According to r2SCAN+D4, CdSb2Se2S2 in Pnma, no. 62 has a theoretical band gap of 1.19 eV.
According to HSE06, NaGdTaNbO7 in Imma, no. 74 has a theoretical band gap of 2.81 eV.
According to HSE06, MoO2Cl2 in Fmm2 has a theoretical band gap of 3.27 eV.
According to HSE06, Tl2Sr2Pb2Mg3Ge4S16 in I-42d, no. 122 has a theoretical band gap of 3.33 eV.
In experiments on ZrO2 (P21/c), the band gap is 5.5 eV. According to r2SCAN0, ZrO2 in C2/m, no. 12 has a theoretical band gap of 7.27 eV.
At the HSE06 level, TiSiO4 in Cmcm, no. 63 shows a theoretical band gap of 3.44 eV.
According to HSE06, BaInTeI in R3m, no. 160 has a theoretical band gap of 2.31 eV.
According to HSE06, PtI2 in Pmna has a theoretical band gap of 0.51 eV.